First-principles data

PBE run on cobalt aluminide in P213, No. 198 finished: density of states within about 0.2 eV of the Fermi level = 0.805 states/eV per atom
WC run on hcp lanthanum, at 2 GPa finished: density of states within about 0.2 eV of the Fermi level = 1.621 states/eV per atom
PBE+D3(BJ) run on aluminum in Fm-3m, No. 225, +1% biaxial strain in the (110) plane, other dimensions held finished: density of states within about 0.2 eV of the Fermi level = 0.401 states/eV per atom, mean Fermi velocity = 14.35 10⁵ m/s, Drude plasma energy (mean over directions) = 12.39 eV, resistivity times mean free path, ρλ (mean over directions) = 5.081 10⁻¹⁶ Ω m², energy relative to the unstrained cell = 1.813 meV/atom, mean in-plane stress, positive in tension = 1.891 GPa; vs lab value: unstrained Al (Fm-3m): plasma energy 12.5 eV (298 K, intraband Drude strength, optical), product of resistivity and mean free path 7.6 10⁻¹⁶ Ω m² (single crystal, by Fuchs' model, residual resistivity against thickness)
WC run on ScAgSn in F-43m, No. 216 finished: density of states within about 0.2 eV of the Fermi level = 0.149 states/eV per atom